crystal	space group	case	expt.	theory	remark	result
InGa4As5	R3m	at 8 GPa	-	GGA-PBEsol	-	lattice constant a 3.928 Å; lattice constant c 48.34 Å; density 5.927 g/cm³; mean distance to the nearest neighbour 2.387 Å; shortest distance from In to its first shell of neighbours 2.492 Å; longest distance from In to its first shell of neighbours 2.538 Å
rhombohedral ZnAl<sub>2</sub>P<sub>2</sub>I<sub>2</sub>	R3m	at 1 GPa	-	rVV10	-	volume 26.6 Å³ per atom
trigonal MnFe<sub>2</sub>	P-3m1	+1.5% biaxial strain in the (10-10) plane, other dimensions held	-	SevenNet-0 (machine-learned potential)	-	energy relative to the unstrained cell 3.467 meV/atom; mean in-plane stress, positive in tension 3.277 GPa
tetragonal YScN<sub>2</sub>	P4/mmm	-	-	r2SCAN meta-GGA	-	calculated smallest direct gap 0.402 eV
Ba2SbTaO6	P4/mmm	at 8 GPa	-	GGA-PBEsol	-	volume 14.3 Å³ per atom
tetragonal BaRhAgIn<sub>2</sub>	I4mm	-	-	GGA-PBE	doubtful: it includes the strain energy of another functional's geometry	formation energy -0.30 eV per atom
rock-salt niobium nitride	-	-	C44 = 117 GPa (295 K, neutron scattering)	r2SCAN meta-GGA	doubtful: the cell's symmetry or starting geometry may have kept it from a lower structure	elastic constant C44 85.34 GPa
hexagonal GdZnTl	P6<sub>3</sub>/mmc	+1.6% biaxial strain in the (0001) plane, other dimensions held	-	GGA-PBEsol	-	calculated band gap 0.00 eV
hexagonal Co<sub>2</sub>RhNiP<sub>2</sub>	P-62m	-	-	GGA-PBE	-	formation energy -0.46 eV per atom
tetragonal BiAlSb<sub>2</sub>	P-4m2	-	-	revPBE	without LO-TO splitting	highest zone-center phonon frequency 269 cm⁻¹
In<sub>6</sub>Se<sub>5</sub>S	-	free-standing 2D crystal, -2.4% biaxial strain in its plane	-	GGA-PBEsol	-	mean distance to the nearest neighbour 2.580 Å; height between the outermost atoms 5.473 Å; shortest distance from S to its first shell of neighbours 2.509 Å; longest distance from S to its first shell of neighbours 2.509 Å
D88 Zr<sub>5</sub>Si<sub>3</sub>	-	-	formation enthalpy = -613 kJ/mol, or -0.794 eV/atom	GGA-PBEsol	doubtful: it includes the strain energy of another functional's geometry	formation energy -0.88 eV per atom
tetragonal Pb<sub>2</sub>TiTaO<sub>6</sub>	P4/mmm	-	-	SevenNet-0 (machine-learned potential)	-	elastic constant C44 53.98 GPa
KLaHf2O6	Amm2	started as Amm2	-	GGA-PBE	without LO-TO splitting	highest zone-center phonon frequency 753 cm⁻¹
diamond cubic Si	Fd-3m	-	volume = 20.02 Å³/atom (diffraction)	GGA-PBE	-	volume 20.4 Å³ per atom
orthorhombic TlPI<sub>4</sub>	Cmmm	-	-	GGA-PBEsol	-	volume 38.5 Å³ per atom
tetragonal Rb<sub>4</sub>HCl<sub>3</sub>	P4/mmm	-1% biaxial strain in the (100) plane	-	PET-MAD-S 1.6 (machine-learned potential)	-	energy relative to the unstrained cell 0.666 meV/atom; mean in-plane stress, positive in tension -0.307 GPa
tetragonal Fe<sub>7</sub>CoNi<sub>6</sub>	P4/mmm	-2.4% uniaxial strain along [001]	-	MEAM (force field)	-	energy relative to the unstrained cell 4.311 meV/atom; uniaxial stress, positive in tension -4.720 GPa
trigonal CdCo<sub>2</sub>Zn<sub>7</sub>O<sub>10</sub>	P3m1	-	-	r2SCAN meta-GGA	-	largest spin moment on one atom 2.650 μB
tetragonal RuFe<sub>4</sub>B<sub>2</sub>Si	I4/mcm	-	-	GGA-PBE	-	net magnetic moment 0.93 μB per atom
orthorhombic iron distannide	Fmmm	-	-	GGA-PBEsol	-	lattice constant a 5.250 Å; lattice constant b 9.096 Å; lattice constant c 9.114 Å; density 8.951 g/cm³; mean distance to the nearest neighbour 2.705 Å; shortest distance from Fe to its first shell of neighbours 2.625 Å
rhombohedral ScBiMn<sub>2</sub>O<sub>6</sub>	R3	-	-	RPBE	-	net magnetic moment 0.80 μB per atom
cubic magnesium oxide	Fm-3m	-	band gap = 7.8 eV	HSE06 hybrid DFT	-	calculated band gap 6.58 eV
cubic titanium dioxide	Fd-3m	-	-	PET-OMat-S (machine-learned potential)	-	energy relative to the P6222 structure -14.16 meV/atom